{"formula": "Sn4Si9C", "sg": "Cm", "case": "-1.6% uniaxial strain along [001]", "xc": "DFT (r2SCAN)", "lattice constant a [Å]": 17.02, "lattice constant b [Å]": 3.922, "lattice constant c [Å]": 9.653, "density [g/cm³]": 4.083, "mean distance to the nearest neighbour [Å]": 2.295, "shortest distance from C to its first shell of neighbours [Å]": 1.919}
{"formula": "sodium chromium selenide NaCrSe2", "sg": "P-3m1", "case": "under 4.5 GPa pressure", "xc": "DFT (PBEsol)", "lattice constant a [Å]": 3.630, "lattice constant c [Å]": 6.610, "density [g/cm³]": 5.128, "mean distance to the nearest neighbour [Å]": 2.586, "shortest distance from Na to its first shell of neighbours [Å]": 2.866, "longest distance from Na to its first shell of neighbours [Å]": 2.866}
{"formula": "Ge6Si3C", "sg": "R3m", "xc": "DFT (r2SCAN)", "lattice constant a [Å]": 3.827, "lattice constant c [Å]": 46.88, "density [g/cm³]": 4.459, "mean distance to the nearest neighbour [Å]": 2.282}
{"formula": "cobalt gallium carbide Co3GaC", "sg": "Pm-3m", "xc": "DFT (r2SCAN)", "lattice constant a [Å]": 3.695, "density [g/cm³]": 8.509, "mean distance to the nearest neighbour [Å]": 2.001}
{"formula": "intermetallic Pd9Ni2Au", "sg": "P4/mmm", "case": "under 12 GPa pressure", "xc": "DFT (PBEsol)", "lattice constant a [Å]": 3.779, "lattice constant c [Å]": 11.28, "density [g/cm³]": 13.12, "mean distance to the nearest neighbour [Å]": 2.632, "shortest distance from Pd to its first shell of neighbours [Å]": 2.622, "longest distance from Pd to its first shell of neighbours [Å]": 2.747}
{"formula": "NSbSe", "sg": "P21/c", "xc": "rev-vdW-DF2", "lattice constant a [Å]": 8.717, "lattice constant b [Å]": 4.703, "lattice constant c [Å]": 9.180, "density [g/cm³]": 3.835, "mean distance to the nearest neighbour [Å]": 2.095, "β of the conventional cell [°]": 98.83}
{"formula": "Ba3Ge3Pb2SbSr3", "sg": "C2", "case": "(010) plane strained biaxially by +2%", "xc": "DFT (r2SCAN)", "lattice constant a [Å]": 10.52, "lattice constant b [Å]": 12.11, "lattice constant c [Å]": 6.906, "density [g/cm³]": 5.520, "mean distance to the nearest neighbour [Å]": 3.206, "shortest distance from Ge to its first shell of neighbours [Å]": 2.902}
{"formula": "S3Se3VW2", "sg": "Cm", "xc": "r2SCAN+D3(BJ)", "lattice constant a [Å]": 15.50, "lattice constant b [Å]": 3.243, "lattice constant c [Å]": 7.348, "density [g/cm³]": 7.302, "mean distance to the nearest neighbour [Å]": 2.416, "β of the conventional cell [°]": 112.3}
{"formula": "C2Ge2TaTi3", "sg": "Pmm2", "case": "under uniaxial strain of +0.8% in the [001] direction", "xc": "DFT (r2SCAN)", "lattice constant a [Å]": 3.044, "lattice constant b [Å]": 5.748, "lattice constant c [Å]": 6.567, "density [g/cm³]": 7.138, "mean distance to the nearest neighbour [Å]": 2.314, "shortest distance from Ta to its first shell of neighbours [Å]": 2.231}
{"formula": "fergusonite NbO4Y", "case": "(010) plane strained biaxially by -0.75%", "xc": "hybrid DFT (HSE06)", "lattice constant a [Å]": 6.981, "lattice constant b [Å]": 11.03, "lattice constant c [Å]": 5.028, "density [g/cm³]": 5.628, "mean distance to the nearest neighbour [Å]": 1.938, "shortest distance from Nb to its first shell of neighbours [Å]": 1.840, "observed": "NbO4Y (C2/c): a = 7.645, b = 10.999, c = 5.317 Å (structure refinement by Weitzel & Schröcke, on the paper's own axes); unstrained NbO4Y (C2/c): density 5.52 g/cm³"}
{"formula": "hafnium tantalum vanadium carbide HfTa2VC3", "sg": "R3m", "case": "(0001) plane strained biaxially by -1%", "xc": "DFT (r2SCAN)", "lattice constant a [Å]": 3.088, "lattice constant c [Å]": 30.56, "density [g/cm³]": 12.38, "mean distance to the nearest neighbour [Å]": 2.161, "shortest distance from Ta to its first shell of neighbours [Å]": 2.187, "longest distance from Ta to its first shell of neighbours [Å]": 2.279}
{"formula": "strontium ruthenium iron oxide Sr3RuFe2O9", "sg": "P-3m1", "xc": "DFT (r2SCAN)", "lattice constant a [Å]": 5.499, "lattice constant c [Å]": 6.750, "density [g/cm³]": 5.821, "mean distance to the nearest neighbour [Å]": 2.100, "shortest distance from Sr to its first shell of neighbours [Å]": 2.747, "longest distance from Sr to its first shell of neighbours [Å]": 2.763}